Computed values

| crystal | symmetry | case | theory | remark | result | expt. |
|---|---|---|---|---|---|---|
| NaCl-type LaSe | - | - | DFT-PBEsol | - | DOS within ~0.2 eV of E$_{F}$ 0.607 states/eV per atom; avg. Fermi velocity v$_{F}$ 6.720 10⁵ m/s; direction-averaged Drude plasma frequency 5.501 eV; direction-averaged resistivity scaling figure of merit (ρ$_{0λ}$) 11.73 10⁻¹⁶ Ω m² | - |
| 3R-CaSi$_{2}$ | - | +2.4% uniaxial strain along [11-20] | DFT-PBE | - | DOS within ~0.2 eV of E$_{F}$ 0.232 states/eV per atom; avg. Fermi velocity v$_{F}$ 4.196 10⁵ m/s; direction-averaged Drude plasma frequency 2.466 eV; direction-averaged resistivity scaling figure of merit (ρ$_{0λ}$) 41.16 10⁻¹⁶ Ω m² | - |
| TaWSi | P3m1 | - | WC | - | DOS within ~0.2 eV of E$_{F}$ 0.571 states/eV per atom; avg. Fermi velocity v$_{F}$ 5.147 10⁵ m/s | - |
| Ag3Cu3Sn2 | P-6m2 | - | WC | - | DOS within ~0.2 eV of E$_{F}$ 0.263 states/eV per atom | - |
| Pd$_{3}$Cu$_{3}$Sn$_{2}$ | P$\bar{6}$m2 | on the lattice of Ni3Cu3Sn2 | DFT-PBEsol | - | DOS within ~0.2 eV of E$_{F}$ 0.371 states/eV per atom | - |
| body-centered cubic Tl | - | - | DFT (LDA) | - | DOS within ~0.2 eV of E$_{F}$ 0.433 states/eV per atom; avg. Fermi velocity v$_{F}$ 13.02 10⁵ m/s; Voigt–Reuss–Hill shear modulus 8.10 GPa; VRH Young's modulus 22.89 GPa; C$_{11}$ 48.30 GPa; C$_{12}$ 41.51 GPa | C11 43 GPa (at 523 K, by inelastic neutron scattering), C12 39 GPa (at 523 K, by inelastic neutron scattering); Tl (P63/mmc): shear modulus 2.7 GPa; Tl (hcp, P63/mmc): Young's modulus 8 GPa |
| LiCu$_{2}$Si | Fm$\bar{3}$m | on the lattice of LiCu2Ge | DFT-r2SCAN | - | DOS within ~0.2 eV of E$_{F}$ 0.227 states/eV per atom; avg. Fermi velocity v$_{F}$ 10.73 10⁵ m/s | - |
| WGeC$_{2}$ | P3m1 | on the lattice of WSiC2 | DFT-r2SCAN | - | DOS within ~0.2 eV of E$_{F}$ 0.216 states/eV per atom; avg. Fermi velocity v$_{F}$ 5.673 10⁵ m/s; direction-averaged Drude plasma frequency 4.128 eV; ω$_{p}$ (basal plane) 4.011 eV; ω$_{p}$ ∥ c 4.354 eV; direction-averaged resistivity scaling figure of merit (ρ$_{0λ}$) 17.91 10⁻¹⁶ Ω m² | - |
| rock-salt TaC | - | at 15 GPa | DFT-PBEsol | - | DOS within ~0.2 eV of E$_{F}$ 0.298 states/eV per atom; avg. Fermi velocity v$_{F}$ 9.927 10⁵ m/s; direction-averaged Drude plasma frequency 8.519 eV; direction-averaged resistivity scaling figure of merit (ρ$_{0λ}$) 6.779 10⁻¹⁶ Ω m² | TaC (Fm-3m) at ambient pressure: plasma energy 7.9 eV (fit to optical phase data) |
| rutile RuO$_{2}$ | - | -1.5% biaxial strain in the (001) plane | DFT-PBEsol | - | DOS within ~0.2 eV of E$_{F}$ 0.527 states/eV per atom; direction-averaged Drude plasma frequency 3.614 eV; ω$_{p}$ (basal plane) 3.641 eV; ω$_{p}$ ∥ c 3.559 eV; direction-averaged resistivity scaling figure of merit (ρ$_{0λ}$) 12.06 10⁻¹⁶ Ω m²; resistivity–mean free path product in the basal plane 12.24 10⁻¹⁶ Ω m² | unstrained RuO2 (P42/mnm): plasma energy 5.22 eV (Drude term of Drude-Lorentz fit, bulk), plasma energy 3.16 eV (in the basal plane, reflectivity) |
| TaC$_{2}$ | P6/mmm | - | WC | - | DOS within ~0.2 eV of E$_{F}$ 0.451 states/eV per atom; avg. Fermi velocity v$_{F}$ 7.730 10⁵ m/s | - |
| ZrMoN$_{2}$ | P$\bar{6}$m2 | - | DFT-PBE | - | DOS within ~0.2 eV of E$_{F}$ 0.510 states/eV per atom; avg. Fermi velocity v$_{F}$ 2.509 10⁵ m/s | - |
| body-centered cubic W | - | - | revPBE | - | DOS within ~0.2 eV of E$_{F}$ 0.443 states/eV per atom; avg. Fermi velocity v$_{F}$ 8.238 10⁵ m/s | - |
| AlB2-type VB2 | P6/mmm | - | DFT-PBE | - | DOS within ~0.2 eV of E$_{F}$ 0.420 states/eV per atom; avg. Fermi velocity v$_{F}$ 4.777 10⁵ m/s | - |
| Y$_{2}$C | R$\bar{3}$m | - | DFT-PBE | - | DOS within ~0.2 eV of E$_{F}$ 0.922 states/eV per atom; avg. Fermi velocity v$_{F}$ 2.184 10⁵ m/s; direction-averaged Drude plasma frequency 2.462 eV; ω$_{p}$ (basal plane) 2.790 eV; ω$_{p}$ ∥ c 1.616 eV; direction-averaged resistivity scaling figure of merit (ρ$_{0λ}$) 18.60 10⁻¹⁶ Ω m² | - |
| shandite-type Ni3Sn2S2 | R-3m | - | LDA+SOC | - | DOS within ~0.2 eV of E$_{F}$ 0.504 states/eV per atom | - |
| fluorite-type CoSi2 | Fm-3m | +2% uniaxial strain along [110], other dimensions held | DFT-PBEsol | - | DOS within ~0.2 eV of E$_{F}$ 0.350 states/eV per atom; avg. Fermi velocity v$_{F}$ 7.317 10⁵ m/s; direction-averaged Drude plasma frequency 6.355 eV; direction-averaged resistivity scaling figure of merit (ρ$_{0λ}$) 9.363 10⁻¹⁶ Ω m²; E$_{strained}$ − E$_{unstrained}$ 4.884 meV atom⁻¹; σ (uniaxial, tension positive) 6.111 GPa | unstrained CoSi2 (Fm-3m): plasma energy 5.8 eV (optical) |
| SrSn$_{2}$Si$_{2}$ | P$\bar{3}$m1 | - | DFT-PBE | - | DOS within ~0.2 eV of E$_{F}$ 0.258 states/eV per atom | - |
| ZrTa2C3 | P-3m1 | - | DFT-PBE | - | DOS within ~0.2 eV of E$_{F}$ 0.290 states/eV per atom | - |
| LaHg$_{2}$ | P6/mmm | - | DFT-r2SCAN | - | DOS within ~0.2 eV of E$_{F}$ 0.740 states/eV per atom; avg. Fermi velocity v$_{F}$ 5.126 10⁵ m/s | - |
| CaAl$_{2}$Ga$_{2}$ | P$\bar{3}$m1 | on the lattice of CaAl2Si2 | AM05 | - | DOS within ~0.2 eV of E$_{F}$ 0.545 states/eV per atom | - |
| NiAs-type NiTe | P6$_{3}$/mmc | - | DFT-PBE | doubtful | DOS within ~0.2 eV of E$_{F}$ 0.622 states/eV per atom | - |
| LaAuGe | P6$_{3}$mc | -0.75% biaxial strain in the (0001) plane | DFT-r2SCAN | doubtful | DOS within ~0.2 eV of E$_{F}$ 0.241 states/eV per atom | - |
| Co$_{2}$HfSi$_{2}$ | I4/mmm | - | rev-vdW-DF2 | - | DOS within ~0.2 eV of E$_{F}$ 0.497 states/eV per atom | - |